Calculated properties

orthorhombic sodium aluminate (NaAlO2) (space group Pnma, orthorhombic)
functional: r2SCAN+rVV10
bulk modulus: 94 GPa

tetragonal Zr3Sb (space group P42/n, tetragonal)
functional: DFT-r2SCAN
formation energy: -0.56 eV/atom

(100) triclinic Ti7F27 surface (space group P1, triclinic)
functional: r2SCAN+U+rVV10
surface energy: 0.25 J/m2

zircon dysprosium vanadate
functional: DFT-r2SCAN
volume: 13.2 Å³/atom
measured: volume 13.34 Å³/atom (diffraction)

triclinic PtGeSbS4Cl3 (space group P-1, triclinic)
functional: DFT-HSE06
computed band gap: 2.12 eV

monoclinic YBiO4 (space group P2/c, monoclinic)
functional: DFT-r2SCAN
volume: 13.2 Å³/atom

tetragonal SrCdPF (space group P4/nmm, tetragonal)
functional: r2SCAN+rVV10
volume: 19.9 Å³/atom

hexagonal CaMgPCl (space group P63mc, hexagonal)
functional: DFT-HSE06
volume: 24.5 Å³/atom

triclinic Mg16Sn8Ge8AsN31 (space group P1, triclinic)
functional: HSEsol
computed band gap: 2.45 eV

Cu2PoO4 (space group I41/a)
functional: DFT-r2SCAN
computed band gap: 0.97 eV

trigonal Li2NiTeO6 (space group P-31c, trigonal)
functional: DFT-HSE06
computed band gap: 3.37 eV

A15 Nb3Pt (space group Pm-3n, cubic)
functional: DFT-r2SCAN
density: 11.38 g/cm³
energy above competing phases: -15 meV/atom
cohesive energy: 6.70 eV/atom
states at Fermi level: 1.36 per eV per atom
measured: density 11.5 g/cm³

trigonal Li3GaC3 (space group P-3m1, trigonal)
functional: r2SCAN+rVV10
volume: 12.3 Å³/atom

hexagonal Ti4InC3 (space group P63/mmc, hexagonal)
functional: DFT-r2SCAN
formation energy: -0.91 eV/atom

orthorhombic magnesium carbonate (MgCO3) (space group Cmcm, orthorhombic), (100) facet
functional: band alignment in G0W0 (on r2SCAN's bands)
remark: about 0.7 eV more on a face of like energy
ionisation energy by G0W0 at the most stable face: 8.56 eV
electron affinity by G0W0 at the most stable face: 0.15 eV

NaGd2Os5Si5 (space group P4/nmm)
functional: DFT-r2SCAN
density: 10.48 g/cm³
energy above competing phases: 154 meV/atom
cohesive energy: 6.11 eV/atom
states at Fermi level: 0.49 per eV per atom

hexagonal TaFeB (space group P-62m, hexagonal)
functional: DFT-r2SCAN
shear modulus: 186 GPa
Young's modulus: 452 GPa

orthorhombic calcium titanate (space group Pnma, orthorhombic)
functional: DFT-r2SCAN
density: 4.05 g/cm³
energy above competing phases: -32 meV/atom
cohesive energy: 6.51 eV/atom
measured: density 4.01 g/cm³ (perovskite, specific gravity)

monoclinic RbKCuVSe4 (space group C2, monoclinic)
functional: r2SCAN+rVV10
share of the equilibrium shape on its main form of face: 42 %

monoclinic CsGaTeS (space group C2/c, monoclinic)
functional: the study of doping limits (r2SCAN, against HSE06's band edges)
n-type doping limit below the conduction-band bottom: 0.60 eV

Sr2TeSe (space group R-3m)
functional: r2SCAN+rVV10
shear modulus: 27 GPa
Young's modulus: 66 GPa

CaThSb2 (space group R-3m), (10-14) surface
functional: DFT-r2SCAN
ionization energy: 4.24 eV

HfFe6Ge6 (space group Immm)
functional: DFT-r2SCAN
density: 8.77 g/cm³
energy above competing phases: 17 meV/atom
cohesive energy: 4.59 eV/atom
states at Fermi level: 0.39 per eV per atom

orthorhombic YPd4HgCd (space group Cmmm, orthorhombic)
functional: DFT (LDA)
bulk modulus: 153 GPa